Simulation summary

r2SCAN gives TaNb3S8 (P2/m) a formation energy of -1.1 eV/atom.

PBEsol gives RuRhAl (I4mm) a density of states within about 0.2 eV of the Fermi level of 1.387 states/eV per atom and a mean Fermi velocity of 2.500 10⁵ m/s.

PBE+U gives orthorhombic Na₂FeVF₇ (Ima2) a volume of 14 Å³/atom. Experimentally, Na2FeVF7 (C2/c) has a volume of 13.06 Å³/atom (diffraction).

PET-OMat-S (machine-learned potential) predicts that a two-dimensional (2D) nanosheet of Sb has a lowest optical phonon at the zone centre (negative if imaginary) of 161.3 cm⁻¹.

PET-OMat-S (machine-learned potential) gives trigonal Au₅Ag₃Sn₈ (P3̄m1) a volume of 24 Å³/atom.

rev-vdW-DF2 gives monoclinic ordered W₀.₅Mo₀.₅O₃ (Pm) ((001) biaxial strain, ε∥ = +3.6%, ε⊥ = 0) a mean distance to the nearest neighbour of 1.796 Å, a shortest distance from Mo to its first shell of neighbours of 1.680 Å and a longest distance from Mo to its first shell of neighbours of 2.245 Å.

LDA predicts that CoNiSi4 (R-3m) (-2.4% biaxial strain in the (0001) plane, other dimensions held) has a density of states within about 0.4 eV of the Fermi level of 0.179 states/eV per atom.

PBE gives orthorhombic NbW₂MoSe₈ (Pmm2) ([001] axis strained uniaxially by -2%) a calculated band gap of 0.0 eV.

PBE gives tetragonal BaSrIrO₄ (I4mm) a density of states within about 0.2 eV of the Fermi level of 0.531 states/eV per atom.

PBEsol predicts that NaLiTa2O6 (Cmmm) has an electron effective mass of 0.42 m_e.

PBE+U gives monoclinic Sr₂V₆O₁₃ (Cm) a lattice constant a of 14.83 Å, a lattice constant b of 3.962 Å, a lattice constant c of 9.096 Å and a β of the conventional cell of 97.70 °.

PBE gives rhombohedral TiNbCSi (R3m) (at 10 gigapascals) a lattice constant a of 3.027 Å, a lattice constant c of 19.63 Å, a density of 5.787 g/cm³, a mean distance to the nearest neighbour of 2.252 Å, a shortest distance from Nb to its first shell of neighbours of 2.166 Å and a longest distance from Nb to its first shell of neighbours of 2.166 Å.